Calculated properties

OFR2 predicts that tetragonal BaSr$_2$Ga (space group #99) (remark: doubtful: it includes the strain energy of another functional's geometry) has a formation energy of -0.20 eV/atom.
r2SCAN meta-GGA gives Ca4GeTe5 (space group I4/mmm) a formation energy of -1.51 eV/atom.
r2SCAN meta-GGA gives orthorhombic LiGaSi$_2$O$_6$ (space group #21) a volume of 13.4 Å³/atom. Experimentally, LiGaSi2O6 (P21/c) has a volume of 10.05 Å³/atom (200 K, diffraction).
PET-OMAD-S (machine-learned potential) predicts that rhombohedral CsNa$_2$InCl$_6$ (space group #146) has a volume of 28.5 Å³/atom.
HSE06 hybrid DFT predicts that RuSn2 (space group I4/mcm) (+1.6% biaxial strain in the (100) plane) has a lowest optical phonon at the zone centre (negative if imaginary) of 87.00 cm⁻¹.
revTPSS gives hexagonal Mo$_3$WN$_4$ (space group #187) (+0.8% uniaxial strain along [11-20]) a density of states within about 0.2 eV of the Fermi level of 0.517 states/eV per atom.
HSE06 hybrid DFT gives tetragonal Hg$_4$Ag$_3$ (space group #139) a density of states within about 0.2 eV of the Fermi level of 0.246 states/eV per atom.
optB86b-vdW predicts that tetragonal gallium niobate (space group #119) has a volume of 12.5 Å³/atom. When GaNbO4 (C2) is measured, the volume is 12.59 Å³/atom (diffraction).
HSE06 hybrid DFT predicts that hexagonal CaZrB$_4$ (space group #191) has an elastic constant C33 of 347.6 GPa, an elastic constant C44 of 141.4 GPa, a Poisson's ratio (Hill average) of 0.138, a longitudinal speed of sound in a polycrystal of 9.570 km/s, a transverse speed of sound in a polycrystal of 6.201 km/s and an elastic Debye temperature of 907.1 K.
WC predicts that orthorhombic Rh$_3$PtAl$_4$ (space group #47) has a density of states within about 0.2 eV of the Fermi level of 0.275 states/eV per atom.
MACE-MPA-0 (machine-learned potential) gives IrPt4 (space group I4/m) (+1% uniaxial strain along [110]) (remark: without LO-TO splitting) a highest zone-center phonon of 160 cm-1.
HSE06 hybrid DFT predicts that K2PtCl6-type rubidium hexachlorotitanate has a calculated smallest direct gap of 3.617 eV.